Simulation summary

[r2SCAN meta-GGA] GeSnO4 (space group F-43m) (remark: doubtful): mh* (harmonic average over directions) = 2.636 m0
[PET-OMAD-S (machine-learned potential)] Ni2RuTiSi8 (space group Cmmm), pressure: 12 GPa: atomic volume = 13.1 Å³/atom
[DFT-LDA] Pb5SSe4 (space group R3m): atomic volume = 33.7 Å³/atom
[GGA-PBE] calcite-type gallium borate, (0001) in-plane biaxial strain of +1.5%: atomic volume = 9.1 Å³/atom; vs lab value: unstrained GaBO3 (R-3c): volume 8.53 Å³/atom (100 K, diffraction)
[HSE06@PBE] KLiTa2O6 (space group R3), -1.2% biaxial strain in the (0001) plane: theoretical min. direct gap = 4.696 eV
[GGA-PBEsol] dicobalt germanide (space group Pnma): atomic volume = 11.2 Å³/atom
[SevenNet-l3i5 (machine-learned potential)] CaB2PtO6 (space group R-3), (10-10) in-plane biaxial strain of +0.5%: atomic volume = 11.1 Å³/atom
[B3PW91] CdHgS2 (space group P63mc), applied [0001]–[11-20] shear of +0.75%: theoretical band gap = 1.34 eV
[GGA-PBE] HfRuC (space group P-62m): volumetric mass density = 12.87 g/cm^3, mean nearest-neighbour distance = 2.371 Å, a-axis lattice constant = 6.305 Å, length of lattice vector c = 3.279 Å, mean Hf-site bond distance (CN = 11) = 2.665 Å
[SCAN] B4N3As (space group P3m1): density of electronic states g(E) within roughly 0.2 eV on either side of the Fermi level = 0.157 states/eV per atom
[DFT-LDA] disilicon dinitride oxide (space group Cmc21): lowest Γ-point phonon frequency excluding acoustic modes (imaginary reported as negative) = 199.8 cm⁻¹
[GGA-PBE] AgInW2O8 (space group I-4): theoretical min. direct gap = 0.844 eV; vs lab value: AgInW2O8 (P2/c): band gap 3.12 eV (nanostructure, UV-vis diffuse reflectance)
[MACE-MPA-0 (machine-learned potential)] L12 AuFe3: atomic volume = 13.5 Å³/atom
[GGA-PBEsol] Sn2STe (space group Cm): smallest first-neighbour distance of tellurium = 3.110 Å, maximum distance from Te to its first-shell neighbors = 3.126 Å
[LAK] zinc blende hafnium carbide: ν_VRH = 0.360; vs lab value: HfC (Fm-3m): Poisson's ratio 0.166 (ceramic)
[GGA-PBE] Zn2CaSb2 (space group P-3m1), (0001) in-plane biaxial strain of -1.5%: theoretical band gap = 0.00 eV; vs lab value: unstrained Zn2CaSb2 (P-3m1): band gap 0.26 eV (polycrystal, thermal gap from the Seebeck maximum)
[PBE+D3(BJ)] InCuCl4 (space group P2/m): theoretical band gap = 0.51 eV
[GGA-PBE] SnRuBa2O6 (space group P4/mmm) (remark: doubtful): total magnetic moment per atom = 0.20 μ_B/atom
[DFT-LDA] β-germanium tetrabromide, (001) in-plane biaxial strain of +3%: atomic volume = 31.8 Å³/atom; vs lab value: unstrained GeBr4 (P21/c): volume 34.68 Å³/atom (93 K, diffraction)
[MACE-MPA-0 (machine-learned potential)] AlHf6SiC4 (space group P-6m2): B0 = 187 GPa
[vdW-DF] 2H-NbLiS2: lowest Γ-point phonon frequency excluding acoustic modes (imaginary reported as negative) = 59.70 cm⁻¹
[PET-OMat-S (machine-learned potential)] Pb2K2Se5 (space group C2/c): lowest Γ-point phonon frequency excluding acoustic modes (imaginary reported as negative) = 18.63 cm⁻¹
[PET-OMat-S+D3(BJ) (machine-learned potential)] GaSb3SeTe5 (space group Pm): atomic volume = 29.4 Å³/atom
[PW91] PbMgSeTe (space group P3m1): electron effective mass = 0.38 m0